Q: What does PBEsol give for alpha-Li2O (+2% (001) biaxial strain)?
A: The calculated electronic band gap is 4.7 eV.
In experiments on unstrained Li2O (Fm-3m), the band gap is 8.0 eV.

Q: What does PET-OMAD-S (machine-learned potential) give for CrB-type CaSi (space group Cmcm)?
A: The lowest Γ-point phonon frequency excluding acoustic modes (imaginary reported as negative) is 164.0 cm^-1.

Task: estimate the HSE06@PBE result for SrMg2N2 (space group P-3m1) (-0.8% uniaxial strain along [11-20]).
Answer: calculated lowest direct bandgap 2.987 eV

Task: estimate the PBEsol result for B2AlP2Sb (space group I-4m2).
Answer: calculated density 3.901 g/cc, mean NN distance 2.135 Å, lattice parameter a 3.558 Å, c-axis length 15.62 Å and average of the 4 shortest interatomic distances from the B site 2.152 Å